First-principles data

## alpha-vanadia (Pmmn), uniaxial strain ε = +4.5% along [010]
GW (G0W0 from r2SCAN) results
calculated lowest direct bandgap: 3.775 eV
lab value: unstrained V2O5 (Pmmn): smallest direct gap 2.3 eV (powder, diffuse reflectance)

## F6 In1 P1 V1 (P3)
GGA-PBEsol results
min. optical phonon freq. at Γ (imag. as negative): 69.82 1/cm

## Al1 In2 P1 Te3 (Cm)
r2SCAN meta-GGA results
ΔEf: -0.45 eV per atom

## CdHgZn2TeSe3 (Cm)
r2SCAN meta-GGA results
effective mass of electrons: 0.08 m_e

## Sc2InAlN4 (Cmmm)
GGA-PBEsol results
speed of sound (shear waves, polycrystal): 5.121 km/s
Debye temperature ΘD from the average sound velocity: 762.6 K

## RhCuGa2 (I-4m2)
DFT-LDA results
mean atomic volume: 13.0 Å3/atom

## Fe1 In1 Ir1 Ti1 (F4̄3m)
HSE06 hybrid DFT results
ΔEf: -0.29 eV per atom

## In2 Ir1 Li1 (Fm3̄m)
GGA-PBEsol results
electron-phonon coupling constant λ: 0.384
electron mean free path at room temperature: 11.68 nm

## cadmium indium telluride (I4/m)
GGA-PBEsol results
ΔEf: -0.23 eV per atom

## As3 Sc1 Te6 (R3m)
PET-OMAD-S+D3(BJ) (machine-learned potential) results
compression modulus: 51 GPa

## L12 Pt₃Ag
DFT-LDA results
density of electronic states g(E) within roughly 0.2 eV on either side of the Fermi level: 0.910 states/eV per atom

## Li1 Lu2 Nb1 O6 (R3)
MACE-MPA-0 (machine-learned potential) results
compression modulus: 93 GPa